CaBe2N2 [P-3m1], compare: structure | DFT (PBE) | V_atom (PBE) 9.23 A^3/atom | formation energy ΔE_f at the Perdew–Burke–Ernzerhof level -1.001 eV atom⁻¹; vs expt.: CaBe2N2 (I4/mcm): volume = 10.64 Å³/atom (diffraction)
K2ZrSe3 [Cmc21] | DFT (PBE) | ρ_calc 3.34 g cm⁻³ | atomization energy per atom 4.00 eV atom⁻¹
LiCd13Ti6Cl38 [P1] | r²SCAN+U+rVV10 | calculated electronic band gap 0.0 eV
LiVTe2 [P-3m1] | DFT (PBE) | ρ_calc 5.59 g cm⁻³ | decomposition energy (negative if stable) 35 meV atom⁻¹ | atomization energy per atom 3.52 eV atom⁻¹ | electronic density of states at the Fermi level N(E_F) 1.03 per eV per atom
MnCuAs [P4/nmm] | r2SCAN meta-GGA | ρ_calc 6.50 g cm⁻³ | atomization energy per atom 3.54 eV atom⁻¹
YHBr2 [P63/mmc] | DFT (PBE) | magnetization M 0.0 μB/atom
LuUO4 [I41/amd] | r2SCAN meta-GGA | largest atom-resolved magnetic moment 0.90 μ_B | μ_0M_s 0.16 T | FM stabilisation energy against the most favourable competing order 3 meV per magnetic atom
BaMnO2 [Cmcm] | r2SCAN meta-GGA | ρ_calc 5.94 g cm⁻³ | decomposition energy (negative if stable) 34 meV atom⁻¹ | atomization energy per atom 5.13 eV atom⁻¹ | electronic density of states at the Fermi level N(E_F) 0.04 per eV per atom